ordered PbS₀.₂Se₀.₄Te₀.₄ (space group I4mm) by LDA+SOC -> theoretical bandgap energy 0.00 eV
MgAu2Sn (space group Fm-3m) by WC -> theoretical bandgap energy 0.00 eV
Al₂GaAs₃ (space group Cmc2₁) by B3LYP -> theoretical bandgap energy 2.45 eV
ZnMgSr (space group P4/nmm) by r2SCAN+SOC -> theoretical bandgap energy 0.00 eV
Ga2AlB2Sb5 (space group R3m) by HISS -> theoretical bandgap energy 0.47 eV
wurtzite ZnS (space group P63mc), +2% biaxial strain in the (10-10) plane by HSE06 hybrid DFT -> theoretical bandgap energy 3.19 eV; vs measured: unstrained ZnS (2H, P63mc): band gap 3.91 eV (2 K, gap at Gamma)
CuAu₂SbSe₄ (space group I-42m), 0.5 GPa by TM -> theoretical bandgap energy 0.00 eV
ZnSiO₃ ilmenite by r2SCAN+rVV10 -> theoretical bandgap energy 4.77 eV
Pt₃SrP (space group I4mm), at the lattice parameters of CaPt₃P by HSE06 hybrid DFT -> theoretical bandgap energy 0.00 eV; vs measured: unstrained Pt3SrP (P4/nmm): band gap 0 eV (a metal, no gap)
Sn₃TiO₈ (space group C222) by DFT (PBEsol) -> theoretical bandgap energy 2.58 eV
C15 Laves phase V₂Ta, +1.6% biaxial (111) strain at constant perpendicular cell length by HSE06 hybrid DFT -> theoretical bandgap energy 0.00 eV; vs measured: unstrained V2Ta (C-15, Fd-3m): band gap 0 eV (a metal, no gap)
Na₂Se₅ (space group C2/m), at the lattice parameters of Na₂Te₅ by HSE06 hybrid DFT -> theoretical bandgap energy 0.81 eV
Sn2AsS (space group R-3m), -1.2% uniaxial strain along [11-20] by r2SCAN meta-GGA -> theoretical bandgap energy 0.00 eV
Ta3In (space group Cmmm) by HSE06 hybrid DFT -> theoretical bandgap energy 0.00 eV
ScYSb₂ (space group R-3m) by WC -> theoretical bandgap energy 0.00 eV
YC₂ (space group Cmmm) by HSE06 hybrid DFT -> theoretical bandgap energy 0.00 eV; vs measured: YC2 (I4/mmm): band gap 0 eV (a metal, no gap)
GaZnTiTa (space group I-4m2), at the lattice parameters of ZrTiZnGa by r2SCAN+SOC -> theoretical bandgap energy 0.00 eV
LaSeCl (space group Pnma) by evGW0@r2SCAN -> theoretical bandgap energy 2.87 eV
CuMo₅ (space group P4/mmm) by TM -> theoretical bandgap energy 0.00 eV
AgBaGe₃ (space group Fmm2) by MS2 -> theoretical bandgap energy 0.00 eV
AlIn₅P₃As₃ (space group P3m1) by HSE06 hybrid DFT -> theoretical bandgap energy 1.09 eV
CuCNS (space group P63mc), +3.6% shear strain between [0001] and [1-100] by HSE06 hybrid DFT -> theoretical bandgap energy 3.24 eV; vs measured: unstrained CuCNS (P63mc): band gap 3.6 eV
TiMo2Mn (space group F-43m) by MS2 -> theoretical bandgap energy 0.00 eV
ZrSnSeTe3 (space group P3m1) by rVV10 -> theoretical bandgap energy 0.00 eV